| formula | space group | method | remark | result | lab value |
|---|---|---|---|---|---|
| MgZrIn2 | #139 | r²SCAN | - | average volume per atom 22.0 Å³ per atom | - |
| Cs2K4TlP3 | P1 | r2SCAN with spin-orbit coupling | - | r2SCAN+SOC band gap 1.06 eV | - |
| Rb2SrP4O12 | I-4 | HSE | - | calculated VBM–CBM gap 7.56 eV | - |
| BaCu2ThSe4 | #8 | r2SCAN+rVV10 | - | heat of formation -1.43 eV per atom | - |
| LiAgF4 | #14 | G0W0@r2SCAN (with r2SCAN's spin-orbit coupling added) | - | calculated minimum direct band gap (G0W0+SOC) 4.58 eV; smallest vertical gap minus band gap by single-shot GW including spin-orbit effects 0.19 eV | - |
| Sc2Co2Pb | P4/mbm | r²SCAN | - | shear modulus G 48 GPa; modulus of elasticity in tension 121 GPa | - |
| ScFe6Ga6 | Immm | GGA-PBE | - | average volume per atom 13.9 Å³ per atom | volume 13.99 Å³/atom (diffraction) |
| Sr2FeVO6 | Fm-3m | r²SCAN | - | ρ_calc 5.41 g cm⁻³; energy above the lowest-energy combination of other phases 69 meV/atom; crystal binding energy relative to isolated atoms 5.71 eV per atom | - |
| Li3Fe2Cr2O8 | #12 | r2SCAN+U | - | degree of spin polarisation of a current flowing in the best direction 0.0 %; max. AM spin splitting 0.00 eV; mean altermagnetic band splitting 0.000 eV | - |
| FeOsCl8 | #3 | r2SCAN+U+rVV10 | - | heat of formation -0.74 eV per atom | - |
| beta-U3O8 | - | r2SCAN+U | - | maximum local moment m_max 0.90 Bohr magnetons; saturation magnetic polarisation Js 0.00 T; energy advantage of parallel spin alignment over the best alternative arrangement -7 meV per magnetic atom | - |
| KNbS2 | #194 | GGA-PBE | - | heat of formation -1.20 eV per atom | - |
| SmCu2O4 | #15 | r²SCAN | - | max. AM spin splitting 0.16 eV; mean altermagnetic band splitting 0.033 eV; energy by which the lowest altermagnetic ordering is favored over its best non-AM competitor 1.8 meV per magnetic atom | - |
| Zn3MnO4 | #26 | r2SCAN+U+rVV10 | - | maximum local moment m_max 3.99 Bohr magnetons; saturation magnetic polarisation Js 0.00 T; energy advantage of parallel spin alignment over the best alternative arrangement -95 meV per magnetic atom | - |
| Th(SO4)(TeO3) | #14 | HSE | - | calculated VBM–CBM gap 5.54 eV | - |
| BaB2C2 | #140 | r²SCAN | - | average volume per atom 13.3 Å³ per atom | - |
| TbCrO4 | #141 | r2SCAN+U | 4f levels left out | calculated smallest direct band-gap energy Eg,dir 0.61 eV | - |
| CuCrF5 | #2 | r2SCAN+U | - | net magnetization 0.00 μB/atom | - |
| Mg2As2O7 | Cm | r2SCAN+rVV10 | - | average volume per atom 11.9 Å³ per atom | Mg2As2O7 (C2/m): volume 11.77 Å³/atom (diffraction) |
| Cs2PdAs2 | #63 | HSEsol | - | average volume per atom 33.0 Å³ per atom | - |
| ZrBeAs2 | P3m1 | HSE | - | average volume per atom 18.9 Å³ per atom | - |
| RbLiReCl6 | Pmmm | r2SCAN+rVV10 | - | maximum local moment m_max 1.70 Bohr magnetons; saturation magnetic polarisation Js 0.00 T; energy advantage of parallel spin alignment over the best alternative arrangement -67 meV per magnetic atom | - |
| EuTl2 | #194 | r²SCAN | - | ρ_calc 10.34 g cm⁻³; energy above the lowest-energy combination of other phases -22 meV/atom; crystal binding energy relative to isolated atoms 2.55 eV per atom; density of states at the Fermi level 0.20 per eV per atom | - |
| SO3 | #40 | r2SCAN+rVV10 | - | net magnetization 0.00 μB/atom | - |